1. GaSiCN [P3m1], lattice parameters set to AlSiCN values: HSE06+BSE index of refraction at 589 nm (excitons included) 2.551
2. Mg2BN2Br [C2/c], under 2 GPa pressure: HSE06+BSE index of refraction at 589 nm (excitons included) 2.089
3. corundum-type Ga2O3: HSE06+BSE index of refraction at 589 nm (excitons included) 2.039; vs measured: Ga2O3 (R-3c): refractive index = 2.01 (film, 269 nm, at 633 nm, spectroscopic ellipsometry)
4. SrClI [P4/nmm]: G0W0+BSE index of refraction at 589 nm (excitons included) 2.018
5. NaCl-type BaO, +2.4% axial strain in the [001] direction: HSE06+BSE index of refraction at 589 nm (excitons included) 2.153; vs measured: unstrained BaO (rock-salt, Fm-3m): refractive index = 1.98 (at 589 nm)
6. AlN [F-43m], under 4 GPa pressure: HSE06+BSE index of refraction at 589 nm (excitons included) 2.255; vs measured: AlN (P63mc) at ambient pressure: refractive index = 2.2
7. FrGaO2 [I-42d], -3.6% biaxial strain in the (001) plane, other dimensions held: HSE06+BSE index of refraction at 589 nm (excitons included) 2.016
8. AgAlS2 [R-3m]: HSE06+BSE index of refraction at 589 nm (excitons included) 2.900; vs measured: AgAlS2 (chalcopyrite, I-42d): refractive index = 2.3
9. BaSr3O4 [Pm-3m], -1% biaxial strain in the (001) plane: HSE06+BSE index of refraction at 589 nm (excitons included) 2.013
10. Ag2TlPO4 [I-42m]: HSE06+BSE index of refraction at 589 nm (excitons included) 2.200
11. CsTaN2 [Fd-3m], lattice parameters set to CsVN2 values: HSE06+BSE index of refraction at 589 nm (excitons included) 2.626
12. Zn4TaPN6 [Cm], on the lattice of Zn4AsPN6: HSE06+BSE index of refraction at 589 nm (excitons included) 2.492
13. InGaB2N4 [Amm2]: HSE06+BSE index of refraction at 589 nm (excitons included) 2.514
14. MgLu2GeO6 [R3]: HSE06+BSE index of refraction at 589 nm (excitons included) 2.045
15. ordered Sr0.5Ca0.5O [P4/mmm]: HSE06+BSE index of refraction at 589 nm (excitons included) 2.031
16. Ba2MgF6 [I4/mmm], +1.5% biaxial strain in (001), no Poisson relaxation: HSE06+BSE index of refraction at 589 nm (excitons included) 1.613